Computed values

- Al₂BPAs₂ (P3m1), under biaxial strain of +1% in the (0001) plane: HSE06 calculated smallest direct gap 1.058 eV
- BeZnGe2As4 (I-4): MS2 calculated smallest direct gap 1.217 eV
- W₂Mo₂S₇Se (P3m1), under biaxial strain of -1.5% in the (0001) plane: HSE06+D3(BJ) calculated smallest direct gap 2.082 eV, energy relative to the unstrained cell 8.094 meV/atom, mean in-plane stress, positive in tension -5.231 GPa
- K₂Pt₃Se₄ (Fmmm), cell parameters taken from Rb₂Pt₃Se₄: vdW-DF-cx calculated smallest direct gap 0.924 eV
- Zn4SeS2Te (I-4), +1% biaxial strain in the (100) plane: HSE06 calculated smallest direct gap 2.545 eV
- Rb₂AuAs (Cmcm): GW (G0W0 from HSE06) calculated smallest direct gap 1.968 eV
- stannite-type Cu₂ZnGeSe₄, -3.6% uniaxial strain parallel to [100]: PBEsol0 calculated smallest direct gap 1.522 eV, energy relative to the unstrained cell 4.480 meV/atom, uniaxial stress, positive in tension -1.781 GPa; vs measured: unstrained Cu2ZnGeSe4 (I-4): band gap 1.38 eV (powder, diffuse reflectance)
- Ca₄Si₂Se₇S (Pm), under biaxial strain of -0.8% in the (100) plane: PBEsol0 calculated smallest direct gap 3.963 eV
- FrKF₂ (R3̄m): HSE06 calculated smallest direct gap 7.065 eV
- KSnHI2 (P21/m): HSE06 calculated smallest direct gap 3.024 eV
- Si4GeSn3 (P2), -1.2% uniaxial strain along [001]: HSE06 calculated smallest direct gap 0.282 eV, energy relative to the unstrained cell 0.994 meV/atom, uniaxial stress, positive in tension -1.033 GPa
- Ba2PbF6 (Immm), +0.8% biaxial strain in the (010) plane: HSE06 calculated smallest direct gap 6.740 eV, energy relative to the unstrained cell 0.772 meV/atom, mean in-plane stress, positive in tension 0.805 GPa
- double perovskite Ba₂ScSbO₆, under biaxial strain of +2.25% in the (001) plane: PBEsol calculated smallest direct gap 3.343 eV; vs measured: unstrained Ba2ScSbO6 (Fm-3m): band gap 4.2 eV (powder, diffuse reflectance)
- CuAlSnSe4 (I-4), +2% biaxial strain in the (001) plane: HSE06 calculated smallest direct gap 1.843 eV, energy relative to the unstrained cell 2.598 meV/atom, mean in-plane stress, positive in tension 0.804 GPa
- CuAgGa₂S₂Se₂ (P1): GW (G0W0 from r²SCAN) calculated smallest direct gap 1.331 eV
- KH (Pm-3m), on the lattice of RbH: HSE06 calculated smallest direct gap 4.500 eV
- tetragonal BaMoO₄: LDA calculated smallest direct gap 4.168 eV; vs measured: band gap 4.43 eV (Urbach fit of absorption edge)
- K₂Sn₂Se₅O (P1): r2SCAN calculated smallest direct gap 1.771 eV
- BeZn₃TeS₃ (R3m): HSE12 calculated smallest direct gap 2.804 eV, hole mass (harmonic mean over directions) 0.415 m_e, shear modulus (Hill average) 36.75 GPa, Young's modulus (Hill average) 94.14 GPa, elastic constant C11 126.3 GPa, elastic constant C12 46.06 GPa
- YGaO₂S (P4mm), cell parameters taken from YAlO₂S: HSE06 calculated smallest direct gap 3.768 eV
- Mg₂Cd₃S₄Se (Imm2): HSE06 calculated smallest direct gap 2.653 eV
- chalcopyrite CuGaTe₂ (I4̄2d): DD-PBE0 calculated smallest direct gap 0.855 eV; vs measured: band gap 1.23 eV (chalcopyrite)
- Tl₂ZrF₆ (P3̄m1), under biaxial strain of +3% in the (0001) plane: vdW-DF2 calculated smallest direct gap 5.237 eV
- Rb₂NaInCl₆ (Fm3̄m): HSEsol calculated smallest direct gap 4.472 eV, median energy of the optical transitions 10.91 eV